Computed values

1. Sn(NH2)Br [Immm]: optB86b-vdW V/N 19 Å3/atom
2. NaLiTe [Pnma]: HSE06+D3 V/N 22 Å3/atom [experiment: volume = 25.07 Å³/atom (diffraction)]
3. Zn2GeSe4 [P-42m]: r2SCAN+rVV10 V/N 24 Å3/atom
4. Pt2Be [I4/mmm]: PBEsol V/N 12 Å3/atom
5. MnBi [P6_3/mmc]: PBE V/N 23 Å3/atom [experiment: volume = 24.50 Å³/atom (diffraction)]
6. NbRh2B2 [P4/mbm]: r2SCAN V/N 11 Å3/atom
7. half-Heusler LuNiBi [F-43m]: r2SCAN V/N 21 Å3/atom
8. TiVNiBe3 [R3m]: PBE V/N 11 Å3/atom
9. LiBi(CO3)2 [Pmn2_1]: r2SCAN V/N 11 Å3/atom
10. BaTa2Se4 [Imm2]: r2SCAN V/N 25 Å3/atom
11. CaAlSiN3 [Cm]: r2SCAN V/N 12 Å3/atom
12. AlOCl [Pca21]: r2SCAN+rVV10 V/N 18 Å3/atom [experiment: AlOCl (Pmmn): volume = 16.71 Å³/atom (diffraction)]
13. CaZnNCl [P6_3mc]: r2SCAN V/N 17 Å3/atom
14. TlBaScBr6 [P321]: r2SCAN+rVV10 V/N 32 Å3/atom
15. cubic LiZnSb: r2SCAN V/N 20 Å3/atom
16. monoclinic Na2ZrCl6: r2SCAN+rVV10 V/N 24 Å3/atom
17. Os2BeSi [P4/mmm]: r2SCAN V/N 12 Å3/atom
18. Ti4SnN3 [P6_3/mmc]: r2SCAN V/N 12 Å3/atom
19. Ba2CuO2F [R-3m]: r2SCAN V/N 22 Å3/atom
20. NaBa2N [P-3m1]: r2SCAN V/N 37 Å3/atom
21. Heusler Ru2TiSn: r2SCAN V/N 15 Å3/atom
22. Na2Ti3O7 [P2_1/m]: r2SCAN V/N 12 Å3/atom [experiment: volume = 12.16 Å³/atom (diffraction)]
23. SrCa3SnS5 [P1]: r2SCAN V/N 25 Å3/atom
24. NiAs-type ZrTe: PBE V/N 24 Å3/atom [experiment: volume = 22.49 Å³/atom (diffraction)]
25. CsCl-type LaSb [Pm-3m]: r2SCAN+rVV10 V/N 31 Å3/atom [experiment: LaSb (Fm-3m): volume = 34.17 Å³/atom (diffraction)]
26. Ca2IrH6 [Fm-3m]: HSE06 V/N 11 Å3/atom
27. Cs4Na3Ac7O14 [R-3m]: r2SCAN V/N 21 Å3/atom
28. double perovskite Cs2AgAuCl6 [I4/mmm]: r2SCAN V/N 30 Å3/atom [experiment: volume = 29.98 Å³/atom (diffraction)]
29. BaMnSn [P4/nmm]: r2SCAN+rVV10 V/N 31 Å3/atom
30. LiRhH [P4/mmm]: r2SCAN V/N 9 Å3/atom
31. CoOsP6 [C2/m]: PBE V/N 16 Å3/atom
32. Ge5Te4I2 [Cm]: vdW-DF-cx V/N 29 Å3/atom